## 8H-SiC, -1.5% strain applied along the [0001] axis
GFN1-xTB (tight binding) results
strain energy Es: 3.390 meV atom⁻¹
uniaxial stress (tension positive): -6.445 GPa

## Ti5Ta (P-62m)
EAM (force field) results
lowest optical-branch frequency at the BZ center (negative for an imaginary mode): 92.96 cm^-1

## Mn₄CP (I422)
hybrid DFT (HSE06) results
remark: doubtful: it relaxed to a cell whose proportions differ from the given one's by over 8%; without LO-TO splitting
highest optical phonon frequency at Γ: 397 cm^-1

## InSc2AlSb4 (R3m)
SevenNet-0 (machine-learned potential) results
formation enthalpy: -0.3 eV atom⁻¹

## BSi2As (I-42d), +1.5% biaxial strain in the (001) plane
DFT (PBEsol) results
lowest optical-branch frequency at the BZ center (negative for an imaginary mode): 143.8 cm^-1

## KAuSe₂ (P4/mbm), (100) biaxial strain, ε∥ = -3%, ε⊥ = 0
hybrid DFT (HSE06) results
calculated lowest direct bandgap: 2.014 eV
strain energy Es: 12.24 meV atom⁻¹
avg. in-plane stress (+ = tension): -2.424 GPa

## CuSn₂ (Pnnm), in the AuSn₂ lattice
hybrid DFT (HSE06) results
remark: without LO-TO splitting
highest optical phonon frequency at Γ: 164 cm^-1

## Al₅N₂As₃ (R3m)
DFT (r2SCAN) results
formation enthalpy: -0.6 eV atom⁻¹

## BaZnGe (P6̄m2)
SCAN results
average volume per atom: 27 Å^3/atom
expt.: BaZnGe (P63/mmc): volume = 27.68 Å³/atom (diffraction)

## ordered Na₃InAs₁.₅P₀.₅ (Cm)
DFT (r2SCAN) results
average volume per atom: 26 Å^3/atom

## VNO₅ (P4/nmm)
HSE06+D3 results
average volume per atom: 11 Å^3/atom

## CsRb₂Au₃ (P4/mmm)
DFT (r2SCAN) results
remark: doubtful
conduction-band effective mass: 0.26 m₀

## Ca₃La₃Rh₃Pd₂Pt (C2)
PET-OMat-S (machine-learned potential) results
aggregate shear-wave velocity VS: 1.814 km/s
elastic Debye temperature θD: 210.5 K

## Cr₃N (P6₃22)
MS-B86bl results
average volume per atom: 10 Å^3/atom

## ordered SrTe₀.₂₅Se₀.₇₅ (R3̄m)
DFT (r2SCAN) results
formation enthalpy: -2.3 eV atom⁻¹

## K2CdThTe3S (Pm)
DFT (PBEsol) results
static k value: 12

## Pb₄SnS₅ (C2/m)
DFT (r2SCAN) results
lowest optical-branch frequency at the BZ center (negative for an imaginary mode): -40.94 cm^-1

## TaCo₂Al (Fm3̄m), -1.5% (001) biaxial strain
r²SCAN+rVV10 results
average volume per atom: 13 Å^3/atom

## NaCdP (P4/nmm)
DFT (PBEsol) results
remark: doubtful: the gap is so narrow that the bands may be inverted
hole effective mass (harmonic mean over directions): 0.090 m₀

## SrLa₂S₂F₄ (I4/mmm)
r²SCAN+rVV10 results
average volume per atom: 18 Å^3/atom

## CaB₂SiO₆ (R3̄)
DFT (r2SCAN) results
static k value: 8

## Ba₂FeO₃ (Immm)
DFT (r2SCAN) results
length of lattice vector a: 3.842 angstrom
cell length b: 4.110 angstrom
lattice parameter c: 13.30 angstrom
ρ_calc: 5.985 g/cm³
average nearest-neighbour interatomic distance: 2.238 angstrom
average nearest-neighbor distance around Fe (CN = 4): 2.012 angstrom

## VTe2 (P-3m1), +3.6% shear strain between [1-100] and [0001]
rVV10 results
density of electronic states g(E) within roughly 0.2 eV on either side of the Fermi level: 0.879 states/eV per atom
mean Fermi velocity ⟨vF⟩: 1.862 10⁵ m/s
electron spin polarization in an energy window around EF: 74.33 %
maximum spin magnetic moment on a single atom: 1.358 Bohr magnetons
strain energy Es: 1.603 meV atom⁻¹
shearing stress: 0.514 GPa

## CoNi (Pm3̄m)
DFT (r2SCAN) results
net magnetization: 1.3 μB/atom
expt.: CoNi (alloy, Fm-3m): saturation moment per atom = 1.235 μB (magnetic induction)